DFT results

crystal	space group	system	method	remark	result	experiment
trigonal ZnNiTe2	P-3m1	-	DFT (PBE)	doubtful: it includes the strain energy of another functional's geometry	formation energy -0.06 eV/atom	-
cubic perovskite SrTiO3	-	+2% strain along [110], no Poisson relaxation	r2SCAN+rVV10	without LO-TO splitting	highest zone-center phonon frequency 531 cm-1	unstrained SrTiO3 (cubic perovskite, Pm-3m): highest zone-centre phonon = 544 cm⁻¹ (single crystal, 300 K, infrared ellipsometry)